First-principles data

At the DFT (r2SCAN) level, tetragonal Co4Pt3 (I4/mmm) shows a calculated band gap of 0.0 eV. According to r2SCAN+rVV10, Si2ON2 (Cmc21) has a density of 2.83 g/cm³, an energy above competing phases of -17 meV/atom and a cohesive energy of 6.29 eV/atom. In the lab, Si2ON2 (Cmc21) shows a density of 2.84 g/cm³ (sinoite, calculated density). At the r2SCAN+U level, monoclinic Ba3Fe2Ga2Al2O12 (P21) shows a magnetic moment of 0.0 μB/atom. According to DFT (r2SCAN), Ta4MoFe (P4/mmm) has a calculated band gap of 0.0 eV. According to DFT (r2SCAN), a (201)-oriented surface of monoclinic Y2O2(O2) (C2/m) has a surface energy of 1.1 J/m2. According to DFT (r2SCAN), Ag3AsSe4 (Pmn21) has a volume of 25 Å³/atom. At the derived from DFT (r2SCAN) level, monoclinic CuCd2AlSe4 (Cm) shows a band gap of the r2SCAN run from which G0W0 starts of 0.45 eV. At the r2SCAN+rVV10 level, rhombohedral Ge2TeSe (R-3m) shows a volume of 24 Å³/atom. At the hybrid DFT (HSE06) level, SrSiF6 (Fm-3m) shows a calculated band gap of 9.3 eV. According to hybrid DFT (HSE06), tetragonal PbO (P4/nmm) has a calculated least direct gap of 2.97 eV and a calculated band gap with spin-orbit coupling of 2.19 eV. Measurements on PbO (P4/nmm) find a smallest direct gap of 2.84 eV (300 K, optical absorption) and a band gap of 1.94 eV (an indirect gap, at 300 K, by optical absorption, on a single crystal). According to r2SCAN+rVV10, orthorhombic CuGaSnS4 (Imma) has a density of 4.73 g/cm³, an energy above competing phases of 36 meV/atom and a cohesive energy of 3.87 eV/atom. At the DFT (r2SCAN) level, Sr2Ca2P2O (I4/mmm) shows a volume of 23 Å³/atom. According to DFT (r2SCAN), tetragonal RuIn2 (P4/mmm) has a volume of 21 Å³/atom. At the a thermal average over PBEsol's bands (fitted to HSE06's) level, cubic InP (F-43m) (carriers: electrons) shows an electrons' conductivity mass on HSE06's bands of 0.092 mₑ. At the r2SCAN+rVV10 level, the (110) surface of KCl5 (P-1) shows a surface energy of 0.2 J/m2. According to DFT (r2SCAN), La2Rh2Au (Cmmm) has a magnetic moment of 0.0 μB/atom.